Simulation summary

At the the RPA on formation and cohesion (on r2SCAN's orbitals) level, BaHg (Pm-3m) shows a cohesive energy by the RPA of 1.66 eV per atom.
At the r2SCAN level, HfNiH3 (Cmcm) shows a shear modulus of 76 GPa and a Young's modulus of 198 GPa.
At the r2SCAN+rVV10 level, NaSrAs3O9 (P-1) shows a volume of 14.4 Å³/atom.
At the HSE06 level, CuTaF6 (R-3) shows a calculated band gap of 2.72 eV.
At the the Wannier-Mott model (on r2SCAN's masses and permittivity) level, ordered Mg0.5Cd0.5Se (P-4m2) (remark: by the Wannier-Mott model) shows a binding energy of the lowest singlet exciton on G0W0's levels of 0.061 eV.
At the r2SCAN level, Nb2VSnH (Ama2) shows a formation energy of -0.24 eV/atom.
According to r2SCAN, LaVO3 (Pnma) has a density of 6.56 g/cm³, an energy above competing phases of -53 meV/atom and a cohesive energy of 6.71 eV/atom.
At the r2SCAN level, Fe3CoB4 (Pm) shows a volume of 8.0 Å³/atom.
According to r2SCAN, Be2SiC2 (P-4m2) has a density of 2.87 g/cm³, an energy above competing phases of 241 meV/atom and a cohesive energy of 5.55 eV/atom.
According to r2SCAN, Gd2Ni2Al (Immm) has a density of 8.05 g/cm³, an energy above competing phases of -12 meV/atom, a cohesive energy of 4.65 eV/atom and a states at Fermi level of 0.71 per eV per atom.
According to r2SCAN, RbBa4Sb3O (I4/mcm) has a formation energy of -1.55 eV/atom.
According to the Wannier-Mott model (on r2SCAN's masses and permittivity), ordered Cd0.5Zn0.5S (P-4m2) (remark: by the Wannier-Mott model) has a binding energy of the lowest singlet exciton on G0W0's levels of 0.0536 eV.
When LiCrGe2O6 (P21/c) is measured, the volume is 10.79 Å³/atom (295 K, diffraction). At the r2SCAN+U level, LiCrGe2O6 (C2/c) shows a volume of 11.2 Å³/atom.
At the PBEsol level, HfZr5N6 (11-22) (P6_3/mcm) shows a work function of 3.66 eV.
According to PBEsol, rock-salt zirconium nitride has a magnetic moment of 0.00 μB/atom.
At the r2SCAN+U level, Mg2Mn3O8 (100) (C2/m) shows an ionization potential of 5.70 eV.
In the lab, ScAuSn (F-43m) shows a volume of 22.04 Å³/atom (diffraction). According to r2SCAN, half-Heusler ScAuSn (F-43m) has a volume of 22.5 Å³/atom.
According to r2SCAN, YBi(PO4)2 (I-4m2) has a volume of 12.5 Å³/atom.
At the r2SCAN level, SrAg9Al2 (110) (I4_1/amd) shows a surface energy of 0.90 J/m2.
At the the RPA on formation and cohesion (on r2SCAN's orbitals) level, ordered LiTe0.5S1.5 (P2_1/c) shows a cohesive energy by the RPA of 3.04 eV per atom and a formation energy by the RPA of -0.82 eV per atom.
In the lab, Sr2CoGe2O7 (P-421m) shows a volume of 14.81 Å³/atom (diffraction). At the r2SCAN level, Sr2CoGe2O7 (P-42_1m) shows a volume of 14.8 Å³/atom.
At the r2SCAN level, Ti3Ta2C5 (C2/m) shows a bulk modulus of 292 GPa.
According to AFQMC on the volume (with the RPA's size correction), Mg2SnSiN4 (I-42m) has a bulk modulus by AFQMC of 163.3 GPa, a volume by AFQMC of 12.07 Å³ per atom and a correction by AFQMC to the volume of 0.1 %.
At the r2SCAN level, Mg2BN2Br (R-3m) shows a shear modulus of 36 GPa and a Young's modulus of 93 GPa.